First-principles data

## TiNbCN [P4/mmm]
PET-OMAD-S (machine-learned potential) results
polycrystalline shear modulus in the Voigt-Reuss-Hill approximation: 155.6 GPa
polycrystalline Young's modulus (Hill): 392.6 GPa
elastic tensor component C11: 477.1 GPa
elastic tensor component C12: 234.9 GPa
elastic tensor component C13: 113.2 GPa
elastic tensor component C33: 599.4 GPa
experiment: TiNbCN (alloy, Fm-3m): Young's modulus = 460 GPa (sound velocity)

## tetragonal niobium monophosphide [I41md], (001)-plane biaxial strain: +1.5%
PET-OMat-S (machine-learned potential) results
remark: without LO-TO splitting
highest optical phonon frequency at Γ: 359 cm^-1
experiment: unstrained NbP (non-centrosymmetric body-centred tetragonal (NbAs type), I41md): highest zone-centre phonon = 389.2 cm⁻¹ (single crystal, 300 K, polarized micro-Raman)

## I-aurous bromide
PBE+D3(BJ) results
lowest ω_opt(Γ) (< 0 if imaginary): 14.35 cm^-1

## LiCaHGeO4 [P21]
PBEsol results
ΔH_f: -2.16 eV per atom

## tetragonal GaInAl2N4 [P4/mmm]
PET-OMat-S+D3(BJ) (machine-learned potential) results
compression modulus: 198 GPa

## tetragonal WSiAs [P4/nmm]
PBEsol results
electronic density of states near the Fermi level (within about 0.2 eV): 0.505 states/eV per atom
polycrystalline shear modulus in the Voigt-Reuss-Hill approximation: 84.85 GPa
polycrystalline Young's modulus (Hill): 220.9 GPa
elastic tensor component C11: 241.8 GPa
elastic tensor component C12: 164.1 GPa
elastic tensor component C13: 137.8 GPa

## Mg2Zn3S4Se [R3m]
PET-MAD-S 1.6+D3(BJ) (machine-learned potential) results
lowest ω_opt(Γ) (< 0 if imaginary): 39.47 cm^-1

## LiAuO2 [C2/c]
HSE06@PBE results
calculated minimum vertical band gap: 3.020 eV

## zincblende SiGe [F-43m]
PBE results
mean atomic volume: 22.1 Å3/atom

## trigonal Ga3Al5N8 [P3m1], P3m1 configuration, 25% heteroatomic pairs
PBEsol results
mean atomic volume: 10.8 Å3/atom

## tetragonal MnFeCo [I4mm], +1% [100] uniaxial strain
PBEsol results
calculated E_g: 0.00 eV

## trigonal Si3CGe2 [P3m1], (0001)-plane biaxial strain: -1.5%
PBEsol results
mean atomic volume: 17.0 Å3/atom

## Cd5Se4Te [I-4m2]
HSE06 results
calculated minimum vertical band gap: 1.308 eV
experiment: CdSe0.8Te0.2 (alloy, P63mc): band gap = 1.56 eV (film, optical absorption)

## monoclinic InCrV2O8 [C2/m]
PBEsol results
mean atomic volume: 12.4 Å3/atom

## tetragonal CdPb3O4 [P4mm]
PBE+D3(BJ) results
effective mass of electrons: 0.50 m₀

## SnGe7 [Cm], +4.5% shear strain between [010] and [100]
GFN1-xTB (tight binding) results
electronic density of states near the Fermi level (within about 0.2 eV): 0.038 states/eV per atom
energy difference ΔE with respect to the unstrained lattice: 4.390 meV/atom
shear stress τ: 1.215 GPa